First-principles data

PBEsol predicts that SrHgAsBr (space group Pmm2) has a formation energy per atom of -0.9 eV atom⁻¹. PBE predicts that Nb2TiVO8 (space group C2/m) has a formation energy per atom of -2.7 eV atom⁻¹. r2SCAN gives Ir2NiAgAl4 (space group Cmmm) (remark: doubtful: it includes the strain energy of another functional's geometry) a formation energy per atom of -0.7 eV atom⁻¹. MACE-MPA-0 (machine-learned potential) predicts that LuAl2BO6 (space group R32) has a formation energy per atom of -2.8 eV atom⁻¹. SCAN predicts that GaBSb2 (space group R3m) (remark: doubtful: it includes the strain energy of another functional's geometry) has a formation energy per atom of 0.3 eV atom⁻¹. SevenNet-l3i5 (machine-learned potential) predicts that Pb3Al (space group P-6m2) has a formation energy per atom of 0.1 eV atom⁻¹. r2SCAN predicts that Zr5Sn3 (space group P63/mcm) has a formation energy per atom of -0.6 eV atom⁻¹. Experimentally, it has a formation enthalpy of -569.6 kJ/mol, or -0.7379 eV/atom (direct synthesis calorimetry). PBEsol gives Pb2Si4C5Ge (space group P3m1) (remark: doubtful: it includes the strain energy of another functional's geometry) a formation energy per atom of 0.4 eV atom⁻¹. PET-OMat-S (machine-learned potential) predicts that ScPb2TaS6 (space group Fm-3m) has a formation energy per atom of -0.8 eV atom⁻¹. MACE-MPA-0 (machine-learned potential) gives TaWNbAsP2 (space group Cm) a formation energy per atom of -0.6 eV atom⁻¹. PBE gives Tl2CdGeTe4 (space group I-42m) a formation energy per atom of -0.3 eV atom⁻¹. PET-OMat-S (machine-learned potential) predicts that PdNi (space group Pm-3m) has a formation energy per atom of 0.1 eV atom⁻¹.